DFT results

r²SCAN gives the (100) surface plane of Ni3CoFe [I4mm] (4.9 Å thick film) a total magnetic moment per atom of 1.50 μB/atom.

r²SCAN predicts that a (101) film of Ni4Co2Zr (~11 Å thick, indexed on the ordered crystal's axes, outermost Ni replaced by Pt) has a total magnetic moment per atom of 0.67 μB/atom.

HSE06 gives the (101) surface plane of AlCoFe4 [P4/mmm] (10.7 Å thick film) a total magnetic moment per atom of 2.22 μB/atom.

HSE06 gives NiCu2GeO5 [C2/m] a total magnetic moment per atom of 0.44 μB/atom.

HSE06 predicts that GaCuMn [P-62m] has a total magnetic moment per atom of 1.37 μB/atom.

EV93 gives the (100) surface plane of FeCoScGe2 [I-4m2] (7.7 Å thick film) a total magnetic moment per atom of 0.43 μB/atom.

optPBE-vdW predicts that rock-salt cerium antimonide has a total magnetic moment per atom of 0.41 μB/atom. Experimentally, it has a saturation moment per atom of 1 μB (field-aligned paramagnetic phase above the 1/3 plateau, single crystal, SQUID magnetometry).

PBEsol predicts that a sheet of CrNbS5 [P21/m] (1 monolayer) has a total magnetic moment per atom of 0.35 μB/atom.

PBEsol+U+SOC predicts that PuCl3 (plutonium trichloride) [P63/m] has a total magnetic moment per atom of 1.15 μB/atom.

PBEsol predicts that Ni3Rh2CoZr2 [F222] has a total magnetic moment per atom of 0.21 μB/atom.

HSE12 gives the (110) surface of InMnI3 [C2/m] (8.5 Å film) (remark: not the ground state) a total magnetic moment per atom of 1.00 μB/atom.

r²SCAN-L predicts that Pt3Co [I4/mmm] has a total magnetic moment per atom of 0.70 μB/atom. In the lab, Co0.25Pt0.75 (Pm-3m) shows a saturation moment per atom of 0.61 μB.

r²SCAN predicts that the (11-20) surface of PtNiO2 [R-3m] (4.3 Å film) (remark: not the ground state; doubtful: the cell isn't fully relaxed) has a total magnetic moment per atom of 0.27 μB/atom.

r²SCAN+rVV10 predicts that the (10-10) surface plane of Al3CrLa2 [P63/mmc] (4.9 Å thick film) has a total magnetic moment per atom of 0.50 μB/atom.

BLYP gives InMoO4 [P21/c] a total magnetic moment per atom of 0.09 μB/atom.

vdW-DF-cx gives Ni6Pd2Fe [C2/m] a total magnetic moment per atom of 0.82 μB/atom.